When Ca4IrO6 (space group R-3c, rhombohedral) is calculated with PBEsol, the largest local magnetic moment (spin contribution) is 0.479 μ_B. As measured, it has an ordered moment of 0.42 μB (for Ir, 4 K, neutron powder diffraction).
When Rb2CuF5 (space group P4/mmm, tetragonal) is calculated with LDA, the largest local magnetic moment (spin contribution) is 0.000 μ_B.
We ran mBEEF on NaErCl4 (space group P2/c, monoclinic) and found that its largest local magnetic moment (spin contribution) is 2.793 μ_B.
When Mg5CuO6 (space group C2/m, monoclinic) is calculated with MVS, the largest local magnetic moment (spin contribution) is 0.669 μ_B.
We ran PBEsol on Li2CrO2F (space group P-3m1, trigonal) (remark: not the ground state) and found that its largest local magnetic moment (spin contribution) is 2.528 μ_B.
We ran r2SCAN+D3(BJ)-ATM on VAlO3 (space group P21/m, monoclinic) (remark: not the ground state) and found that its largest local magnetic moment (spin contribution) is 1.683 μ_B.
We ran HSE06 on a (001)-oriented Sr2FeO3 surface (space group Immm, orthorhombic) (12.4 Å film) and found that its largest local magnetic moment (spin contribution) is 3.529 μ_B.
When Na2MoF6 (space group P-31m) is calculated with HSE06, the largest local magnetic moment (spin contribution) is 1.736 μ_B.
We ran HISS on FePdNi6 (space group P-6m2, hexagonal) and found that its largest local magnetic moment (spin contribution) is 3.408 μ_B.
When a (100)-oriented PuOBr surface (space group P4/nmm, tetragonal) (6.1 Å film) is calculated with PBEsol, the largest local magnetic moment (spin contribution) is 4.312 μ_B.
When a 2D slab of VMn3Te8 is calculated with GAM (remark: doubtful: the moment doesn't fit the electron count, so bands are partly filled on this k-mesh), the largest local magnetic moment (spin contribution) is 3.638 μ_B.
We ran LDA+U on the (001) surface of Gd2Te3 (space group Pnma) (11.6 Å film) and found that its largest local magnetic moment (spin contribution) is 6.922 μ_B.